First-principles data

- scheelite-type potassium pertechnetate, at 3 GPa: GGA-PBE (remark: without LO-TO splitting) highest zone-center phonon frequency 927 cm-1
- hcp Y (P63/mmc): DFT-LDA (remark: without LO-TO splitting) highest zone-center phonon frequency 152 cm-1
- Co₂OS (P6̄m2), at 5 GPa: BLYP (remark: without LO-TO splitting) highest zone-center phonon frequency 390 cm-1
- Ca₂ZrTiO₆ (P4/mmm): GGA-PBE (remark: without LO-TO splitting) highest zone-center phonon frequency 792 cm-1
- MnTe (Fm-3m): GGA-PBE (remark: without LO-TO splitting) highest zone-center phonon frequency 140 cm-1; vs lab value: MnTe (F-43m): highest zone-centre phonon 190 cm⁻¹ (film, 17 K, Raman scattering)
- TiCuAl (P3m1): GGA-PBE (remark: without LO-TO splitting) highest zone-center phonon frequency 286 cm-1
- CdAs₂O₆ (cadmium metaarsenate) (P3̄1m), -0.75% biaxial strain in the (0001) plane: GGA-PBEsol (remark: without LO-TO splitting) highest zone-center phonon frequency 729 cm-1
- B2 ruthenium aluminide (Pm3̄m): DFT-LDA (remark: without LO-TO splitting) highest zone-center phonon frequency 326 cm-1
- Li₂F (P3̄m1), on the lattice of Ag2F: GGA-PBE (remark: without LO-TO splitting) highest zone-center phonon frequency 404 cm-1
- GaAlPSb (Pmm2): PET-MAD-S 1.6 (machine-learned potential) (remark: without LO-TO splitting) highest zone-center phonon frequency 392 cm-1
- Hf2Cr3N5 (I4/mmm): PET-OMat-S (machine-learned potential) (remark: not the ground state; without LO-TO splitting) highest zone-center phonon frequency 594 cm-1
- NbMoCSi (Pmm2): MACE-MPA-0 (machine-learned potential) (remark: without LO-TO splitting) highest zone-center phonon frequency 360 cm-1
- cubic strontium titanate (Pm3̄m): DFT-LDA (remark: without LO-TO splitting) highest zone-center phonon frequency 559 cm-1; vs lab value: highest zone-centre phonon 546.1 cm⁻¹ (cubic perovskite, single crystal, 300 K, FTIR reflectivity)
- TiS₂ (titanium disulfide) (P3̄m1), +1% biaxial strain in the (0001) plane: r2SCAN+rVV10 (remark: without LO-TO splitting) highest zone-center phonon frequency 371 cm-1
- Ge₅Si (P3m1): GGA-PBE (remark: without LO-TO splitting) highest zone-center phonon frequency 381 cm-1
- TaW₂ (I4/mmm): PET-OMat-S (machine-learned potential) (remark: without LO-TO splitting) highest zone-center phonon frequency 204 cm-1
- Ge₂ZrTiO₆ (P4/mmm): MACE-MPA-0 (machine-learned potential) (remark: without LO-TO splitting) highest zone-center phonon frequency 747 cm-1
- Ge₂Si (C2/m), -0.5% biaxial strain in the (001) plane: GGA-PBE (remark: without LO-TO splitting) highest zone-center phonon frequency 458 cm-1
- Sc₄GaN₅ (R3̄m): PET-OMAD-S (machine-learned potential) (remark: without LO-TO splitting) highest zone-center phonon frequency 661 cm-1
- InGa₃As₂Sb₂ (Cmm2), +2% biaxial strain in the (001) plane, other dimensions held: GGA-PBE (remark: without LO-TO splitting) highest zone-center phonon frequency 209 cm-1
- Ni₂AlGe (Fm3̄m), on the lattice of Ni2MnGe: GGA-PBE (remark: without LO-TO splitting) highest zone-center phonon frequency 283 cm-1
- AsPTe₃ (C2/m): r2SCAN+rVV10 (remark: without LO-TO splitting) highest zone-center phonon frequency 287 cm-1
- Sc₂AlN₃ (I4/mmm), +1.2% biaxial strain in the (110) plane: GGA-PBE (remark: without LO-TO splitting) highest zone-center phonon frequency 678 cm-1
- ZrCuAl₄ (Cmme): PET-MAD-S 1.6 (machine-learned potential) (remark: without LO-TO splitting) highest zone-center phonon frequency 362 cm-1
- NiSi (nickel monosilicide) (Pmmn), -2.4% uniaxial strain along [010]: MACE-MPA-0 (machine-learned potential) (remark: doubtful: it relaxed to a cell whose proportions differ from the given one's by over 8%; without LO-TO splitting) highest zone-center phonon frequency 344 cm-1; vs lab value: NiSi (Pnma): highest zone-centre phonon 398 cm⁻¹ (film, Raman scattering at room temperature)
- Ge5HfN8 (I-4): PET-OMat-S (machine-learned potential) (remark: without LO-TO splitting) highest zone-center phonon frequency 839 cm-1
- FeCoPt2B2 (Fmm2): PET-OMat-S (machine-learned potential) (remark: without LO-TO splitting) highest zone-center phonon frequency 442 cm-1
- wurtzite copper(I) iodide: GFN1-xTB (tight binding) (remark: without LO-TO splitting) highest zone-center phonon frequency 177 cm-1; vs lab value: CuI (F-43m): highest zone-centre phonon 133 cm⁻¹ (single crystal, 80 K, Raman)
- SnGeSi₂O₈ (C2): GGA-PBE (remark: without LO-TO splitting) highest zone-center phonon frequency 1059 cm-1
- rock salt strontium oxide, at 5 GPa: GGA-PBE (remark: without LO-TO splitting) highest zone-center phonon frequency 238 cm-1; vs lab value: SrO (Fm-3m) at ambient pressure: highest zone-centre phonon 224.2 cm⁻¹ (TO mode)
- AlInN₂ (R3̄m), +1.5% uniaxial strain along [0001]: DFT-LDA (remark: without LO-TO splitting) highest zone-center phonon frequency 611 cm-1
- HfTe₂ (hafnium ditelluride) (P3̄m1): PBE+D3(BJ) (remark: without LO-TO splitting) highest zone-center phonon frequency 185 cm-1